{"compound": "Cu4MnSe4", "space_group": "I-42m", "method": "PET-OMat-S (machine-learned potential)", "volume [Å³/atom]": 19.8}
{"compound": "Ba2AgSbO6", "space_group": "I4/m", "method": "DFT-HSE06", "volume [Å³/atom]": 14.5}
{"compound": "intermetallic Mg₃AgCu₂", "space_group": "P4/mmm", "method": "DFT-PBEsol", "volume [Å³/atom]": 15.9}
{"compound": "Rb₂CaZn₂Se₂S₂", "space_group": "Cm", "method": "DFT (LDA)", "volume [Å³/atom]": 24.8}
{"compound": "barium palladium silicide BaPdSi₃", "space_group": "I4mm", "method": "DFT-PBEsol", "volume [Å³/atom]": 19.3}
{"compound": "intermetallic Zr₂VCo₃", "space_group": "R3̄m", "method": "AM05", "volume [Å³/atom]": 13.8}
{"compound": "ZrZn3", "space_group": "P63/mmc", "method": "DFT-r2SCAN", "volume [Å³/atom]": 16.0}
{"compound": "PtAg2Cu4", "space_group": "R3m", "method": "MACE-MPA-0 (machine-learned potential)", "volume [Å³/atom]": 14.4}
{"compound": "Zn5Cd3S2Se4Te2", "space_group": "Cm", "method": "MACE-MPA-0 (machine-learned potential)", "volume [Å³/atom]": 26.6}
{"compound": "MoCoGe4", "space_group": "Pmc21", "method": "DFT-PBEsol", "volume [Å³/atom]": 14.6}
{"compound": "intermetallic Pd₂NiIn₃", "space_group": "P4/mmm", "method": "DFT-HSE06", "volume [Å³/atom]": 16.7}
{"compound": "intermetallic ScHfAg", "space_group": "Pnma", "method": "DFT-PBEsol", "volume [Å³/atom]": 20.1}
{"compound": "sodium palladium hydride Na₂PdH₄", "space_group": "I4/mmm", "method": "DFT-PBEsol", "volume [Å³/atom]": 12.9}
{"compound": "Co2AlSiGe", "space_group": "Cm", "method": "PET-OMat-S (machine-learned potential)", "volume [Å³/atom]": 13.1}
{"compound": "H₃SBr", "space_group": "R3m", "method": "PET-MAD-S 1.6+D3(BJ) (machine-learned potential)", "remark": "doubtful: it relaxed to a cell whose proportions differ from the given one's by over 8%", "volume [Å³/atom]": 15.1}
{"compound": "tin zinc mercury sulfide SnZn₂HgS₄", "space_group": "P4̄2m", "method": "N12", "volume [Å³/atom]": 23.8}
{"compound": "NaAgGaAlO₄", "space_group": "I4̄", "method": "DFT-r2SCAN", "volume [Å³/atom]": 12.9}
{"compound": "sodium monoxide", "space_group": "P4₂/mnm", "method": "DFT-r2SCAN", "volume [Å³/atom]": 16.3, "experimental value": "Na2O (Fm-3m): volume 14.25 Å³/atom (diffraction)"}
{"compound": "strontium ruthenium hydride Sr₂RuH₆", "space_group": "Fm3̄m", "method": "PET-OMAD-S (machine-learned potential)", "volume [Å³/atom]": 11.8, "experimental value": "volume 12.19 Å³/atom (diffraction)"}
{"compound": "Mn2Ge", "space_group": "I4/mmm", "method": "MACE-MPA-0 (machine-learned potential)", "volume [Å³/atom]": 13.6}
{"compound": "intermetallic Nb₃Cr", "space_group": "Fm3̄m", "method": "MACE-MPA-0 (machine-learned potential)", "volume [Å³/atom]": 16.5}
{"compound": "intermetallic Sr₂PdAg", "space_group": "Fm3̄m", "method": "DFT-PBEsol", "volume [Å³/atom]": 26.2}
{"compound": "intermetallic Mg₈Ni₅PdCu₂", "space_group": "P2/m", "method": "EAM (force field)", "volume [Å³/atom]": 17.1}
{"compound": "intermetallic Ta₂PtAl₃", "space_group": "P6₃/mmc", "method": "DFT-PBEsol", "volume [Å³/atom]": 15.3}
{"compound": "strontium phosphide SrP₃", "space_group": "C2/m", "method": "LAK", "volume [Å³/atom]": 23.0}
{"compound": "Sc3CoAl3Sn2", "space_group": "P-62m", "method": "DFT-PBEsol", "volume [Å³/atom]": 18.6}
{"compound": "AlGeO₃", "space_group": "P3̄1m", "method": "SevenNet-l3i5 (machine-learned potential)", "volume [Å³/atom]": 12.1}
{"compound": "U₄N₄I₃Cl", "space_group": "I4mm", "method": "SevenNet-l3i5 (machine-learned potential)", "volume [Å³/atom]": 25.3}
{"compound": "lanthanum osmium rhodium silicide La₂OsRhSi₄", "space_group": "Pm", "method": "MACE-MPA-0 (machine-learned potential)", "volume [Å³/atom]": 19.1}
{"compound": "wurtzite CdO", "space_group": "P63mc", "method": "DFT-r2SCAN", "volume [Å³/atom]": 16.2, "experimental value": "CdO (Fm-3m): volume 12.94 Å³/atom (diffraction)"}
{"compound": "intermetallic BaNi₃", "space_group": "R3̄m", "method": "DFT-r2SCAN", "volume [Å³/atom]": 19.2}
{"compound": "intermetallic Li₅ZnCu", "space_group": "C2", "method": "PET-OMat-S (machine-learned potential)", "remark": "doubtful: it relaxed to a cell whose proportions differ from the given one's by over 8%", "volume [Å³/atom]": 15.3}